Within DFT (r2SCAN), Ta2WSiC4 (space group P3m1) (-1.6% biaxial strain in the (0001) plane) is found to have a lowest Γ-point phonon frequency excluding acoustic modes (imaginary reported as negative) of 56.80 cm^-1. Within DFT (PBEsol), LaBiO2Br2 (space group P4mm) is found to have a lowest Γ-point phonon frequency excluding acoustic modes (imaginary reported as negative) of 55.89 cm^-1, a mean clamped-ion dielectric constant of 6.063, a directionally averaged lattice thermal conductivity κL at 300 K of 2.489 W m⁻¹ K⁻¹, a 300 K lattice thermal conductivity (LTC) transverse to the c axis of 3.386 W m⁻¹ K⁻¹, a κL along the c axis at 300 K of 0.694 W m⁻¹ K⁻¹ and an average lattice thermal conductivity of the isotopically pure crystal at 300 K of 2.499 W m⁻¹ K⁻¹. K2GeBr4 (space group C2/m) (on the lattice of K2SnBr4) was studied in PET-MAD-S 1.6 (machine-learned potential), where its lowest Γ-point phonon frequency excluding acoustic modes (imaginary reported as negative) equals -79.82 cm^-1. Within SevenNet-0 (machine-learned potential), TaNi3Al2 (space group P4/mmm) is found to have a lowest Γ-point phonon frequency excluding acoustic modes (imaginary reported as negative) of 74.87 cm^-1. molybdenum diarsenide (MoAs2) (space group C2/m) (-0.8% biaxial strain in the (001) plane) was studied in PET-MAD-S 1.6 (machine-learned potential), where its lowest Γ-point phonon frequency excluding acoustic modes (imaginary reported as negative) equals 140.1 cm^-1. BaAl2SiSe6 (space group P1) (+2.4% biaxial strain in the (010) plane, other dimensions held) was studied in hybrid DFT (HSE06), where its lowest Γ-point phonon frequency excluding acoustic modes (imaginary reported as negative) equals 35.99 cm^-1. half-Heusler TiIrAs (space group F-43m) was studied in DFT (LDA), where its lowest Γ-point phonon frequency excluding acoustic modes (imaginary reported as negative) equals 209.1 cm^-1. Within DFT (PBEsol), lithium niobite (LiNbO2) (space group P63/mmc) is found to have a lowest Γ-point phonon frequency excluding acoustic modes (imaginary reported as negative) of 69.87 cm^-1, a mean clamped-ion dielectric constant of 8.546 and a directionally averaged long-wavelength refractive index of 2.923. Within DFT (r2SCAN), ordered Hf0.75Ti0.25P (space group P3m1) (at 7.5 GPa) is found to have a lowest Γ-point phonon frequency excluding acoustic modes (imaginary reported as negative) of 94.68 cm^-1. Within DFT (PBEsol), K3Sc2AlSb3H3 (space group R3) (on the lattice of Rb3Sc2AlSb3H3) is found to have a lowest Γ-point phonon frequency excluding acoustic modes (imaginary reported as negative) of 30.76 cm^-1, a mean clamped-ion dielectric constant of 6.571 and a directionally averaged long-wavelength refractive index of 2.563. Within DFT (r2SCAN), TiZrC (space group P3m1) is found to have a lowest Γ-point phonon frequency excluding acoustic modes (imaginary reported as negative) of 210.8 cm^-1, a phonon-limited in-plane resistivity ρab at 300 K of 21.76 uOhm cm, a phonon-induced electrical resistivity in the c direction at 300 K of 50.16 uOhm cm, an electron-phonon coupling parameter of 0.276 and an electronic MFP λe (T = 300 K) of 6.604 nm. γ-silicon nitride (space group Fd-3m) (+2% biaxial strain in the (111) plane) was studied in DFT (PBEsol), where its lowest Γ-point phonon frequency excluding acoustic modes (imaginary reported as negative) equals 296.6 cm^-1. ordered Sn0.375Si0.125Ge0.5 (space group Pmm2) was studied in DFT (PBEsol), where its lowest Γ-point phonon frequency excluding acoustic modes (imaginary reported as negative) equals 37.49 cm^-1. alpha-germanium monoselenide (space group Pnma) (-0.5% uniaxial strain along [010]) was studied in DFT (LDA), where its lowest Γ-point phonon frequency excluding acoustic modes (imaginary reported as negative) equals 32.77 cm^-1. CuAu2AsSe4 (space group I-42m) was studied in hybrid DFT (HSE06), where its lowest Γ-point phonon frequency excluding acoustic modes (imaginary reported as negative) equals -26.74 cm^-1. Within DFT (PBEsol), NbZr2C (space group Cmcm) (+1% biaxial strain in the (010) plane) is found to have a lowest Γ-point phonon frequency excluding acoustic modes (imaginary reported as negative) of 48.70 cm^-1. scheelite-type sodium bismuth tungstate (space group I-4) was studied in PET-OMAD-S (machine-learned potential), where its lowest Γ-point phonon frequency excluding acoustic modes (imaginary reported as negative) equals 56.81 cm^-1. ordered InP0.6As0.4 (space group R3m) was studied in DFT (r2SCAN), where its lowest Γ-point phonon frequency excluding acoustic modes (imaginary reported as negative) equals 34.66 cm^-1, its directionally averaged lattice thermal conductivity κL at 300 K equals 28.60 W m⁻¹ K⁻¹, its 300 K lattice thermal conductivity (LTC) transverse to the c axis equals 30.25 W m⁻¹ K⁻¹ and its average lattice thermal conductivity of the isotopically pure crystal at 300 K equals 28.69 W m⁻¹ K⁻¹. kesterite CZTSe (space group I-4) (+1% biaxial strain in the (001) plane) was studied in DFT (r2SCAN), where its lowest Γ-point phonon frequency excluding acoustic modes (imaginary reported as negative) equals 60.86 cm^-1, its directionally averaged lattice thermal conductivity κL at 300 K equals 6.486 W m⁻¹ K⁻¹, its 300 K lattice thermal conductivity (LTC) transverse to the c axis equals 6.416 W m⁻¹ K⁻¹, its κL along the c axis at 300 K equals 6.627 W m⁻¹ K⁻¹ and its average lattice thermal conductivity of the isotopically pure crystal at 300 K equals 6.548 W m⁻¹ K⁻¹. In experiments on unstrained Cu2ZnSnSe4 (I-4), the thermal conductivity is 3.2 W/(m K). Within PET-MAD-S 1.6 (machine-learned potential), TaIr2Cu (space group I4/mmm) is found to have a lowest Γ-point phonon frequency excluding acoustic modes (imaginary reported as negative) of 129.3 cm^-1. 4H-zinc sulphide (space group P63mc) (+1.2% uniaxial strain along [11-20]) was studied in DFT (PBEsol), where its lowest Γ-point phonon frequency excluding acoustic modes (imaginary reported as negative) equals 55.01 cm^-1, its directionally averaged lattice thermal conductivity κL at 300 K equals 32.29 W m⁻¹ K⁻¹, its 300 K lattice thermal conductivity (LTC) transverse to the c axis equals 32.59 W m⁻¹ K⁻¹, its κL along the c axis at 300 K equals 31.70 W m⁻¹ K⁻¹ and its average lattice thermal conductivity of the isotopically pure crystal at 300 K equals 36.05 W m⁻¹ K⁻¹. As measured, unstrained ZnS (F-43m) has a thermal conductivity of 27 W/(m K) (300 K) and a thermal conductivity of 27 W/(m K) (m-ZnS grade). As measured, unstrained ZnS (wurtzite, P63mc) has a thermal conductivity of 27 W/(m K) (in the basal plane). zinc(II) oxide (ZnO) (space group P63mc) (+1% biaxial strain in the (11-20) plane) was studied in PET-MAD-S 1.6 (machine-learned potential), where its lowest Γ-point phonon frequency excluding acoustic modes (imaginary reported as negative) equals 29.89 cm^-1. Hf2InN (space group P63/mmc) (+3% biaxial strain in the (11-20) plane) was studied in PET-MAD-S 1.6 (machine-learned potential), where its lowest Γ-point phonon frequency excluding acoustic modes (imaginary reported as negative) equals 37.42 cm^-1. Within DFT (r2SCAN), AgGaGeSe4 (space group I-4) is found to have a lowest Γ-point phonon frequency excluding acoustic modes (imaginary reported as negative) of 48.52 cm^-1, a mean clamped-ion dielectric constant of 7.550 and a directionally averaged long-wavelength refractive index of 2.748. K4PdP2S8 (space group P-1) was studied in MACE-MPA-0+D3(BJ) (machine-learned potential), where its lowest Γ-point phonon frequency excluding acoustic modes (imaginary reported as negative) equals 39.71 cm^-1. Within PET-OMat-S (machine-learned potential), ZrTaNb (space group P3m1) is found to have a lowest Γ-point phonon frequency excluding acoustic modes (imaginary reported as negative) of 112.6 cm^-1. FeB4 (space group Immm) was studied in DFT (r2SCAN), where its lowest Γ-point phonon frequency excluding acoustic modes (imaginary reported as negative) equals 397.5 cm^-1. TlSnF3 (space group R-3) was studied in r2SCAN+rVV10, where its lowest Γ-point phonon frequency excluding acoustic modes (imaginary reported as negative) equals 47.36 cm^-1. Cd3SnTe4 (space group I-42m) (on the lattice of Zn3SnTe4) was studied in DFT (PBEsol), where its lowest Γ-point phonon frequency excluding acoustic modes (imaginary reported as negative) equals -44.40 cm^-1. Within DFT (r2SCAN), Nb2VB4 (space group Immm) is found to have a lowest Γ-point phonon frequency excluding acoustic modes (imaginary reported as negative) of 204.9 cm^-1. Within DFT (PBEsol), In4Co4BiSb3 (space group P-43m) (+2% uniaxial strain along [110]) is found to have a lowest Γ-point phonon frequency excluding acoustic modes (imaginary reported as negative) of 55.97 cm^-1. Within DFT (PBEsol), MgHf2C (space group P63/mmc) is found to have a lowest Γ-point phonon frequency excluding acoustic modes (imaginary reported as negative) of 19.56 cm^-1, a phonon-limited in-plane resistivity ρab at 300 K of 20.43 uOhm cm, a phonon-induced electrical resistivity in the c direction at 300 K of 54.52 uOhm cm, an electron-phonon coupling parameter of 0.335 and an electronic MFP λe (T = 300 K) of 6.072 nm.